First-principles data

TM predicts that SrCu₂BiF₈ [#2] has a maximum spin magnetic moment on a single atom of 0.425 Bohr magnetons.

SevenNet-l3i5 (machine-learned potential) gives ScTa₂Ga₄ [#139] ((001) biaxial strain, ε = -0.75%) an E_strained − E_unstrained of 1.061 meV atom⁻¹ and an average of the two in-plane principal stresses (tension taken as positive) of -1.277 GPa.

PBEsol predicts that TaRuCoAl9 [R3] has a formation energy of -0.24 eV per atom.

HSE06 predicts that BaAg₂Sn₃ [#191] (remark: without LO-TO splitting) has a highest phonon wavenumber at q = 0 (without LO–TO splitting) of 157 cm-1.

r2SCAN predicts that RhCo6Al [P-6m2] has a N(E) within ~0.2 eV of E_F of 0.817 states/eV per atom, a spin polarisation of the electronic states near the Fermi level of -55.17 % and a maximum spin magnetic moment on a single atom of 1.778 Bohr magnetons.

HSE06 predicts that Pb₅Mg₂Se₂Te₅ [#160] ((0001) biaxial strain, ε = +0.5%) has a calculated direct band gap of 0.985 eV, an E_strained − E_unstrained of 0.330 meV atom⁻¹ and an average of the two in-plane principal stresses (tension taken as positive) of 0.357 GPa.

r2SCAN predicts that Mo₂Cr₃C₂ [#12] (under uniaxial strain of +1.2% in the [100] direction) has a volume per atom of 10.5 A^3/atom.

EAM (force field) gives Ni₁₀CuPd [#187] a volume per atom of 11.5 A^3/atom.

HSE06 gives ordered In₀.₅Al₁.₅NAs [#35] a calculated electronic band gap of 0.00 eV.

MACE-MPA-0 (machine-learned potential) predicts that HgIn₂PbI₃Cl [#2] (P1 ordering, 47% unlike pairs) has a G_VRH of 4.96 GPa, an aggregate Young's modulus Y (VRH) of 12.60 GPa, a highest phonon frequency at q = 0 for the cell used in the calculation of 160.0 cm-1, an energy measured from that of the Cm ordering with an unlike-pair fraction of 42% of 6.818 meV atom⁻¹, a Poisson's ratio (Hill) of 0.270 and a longitudinal wave velocity of the polycrystalline aggregate of 1.688 km s⁻¹.

PET-OMat-S (machine-learned potential) predicts that Zr6AgZn [Pm-3] has a formation energy of -0.08 eV per atom.

HSE06 gives MnFe₈Pd₂Ni [#25] (under uniaxial strain of +2.4% in the [001] direction) a calculated electronic band gap of 0.00 eV.

PBEsol predicts that VHfCN [#160] has a volume per atom of 10.2 A^3/atom.

r2SCAN+D3(BJ) gives Sb4SSe3Te2 [R3m] (-1% biaxial strain in the (0001) plane) a volume per atom of 28.0 A^3/atom.

OFR2 gives Sr₂SnO₄ (distrontium stannate) [#138] (+3.6% (001) biaxial strain, out-of-plane dimension fixed) a calculated electronic band gap of 2.45 eV. Experiment gives unstrained Sr2SnO4 (Cmce) an optical gap of 4.6 eV (roughly, at an unstated temperature, by optical absorption).

N12 gives Ta₂V₄FeIr [#6] a N(E) within ~0.2 eV of E_F of 0.748 states/eV per atom.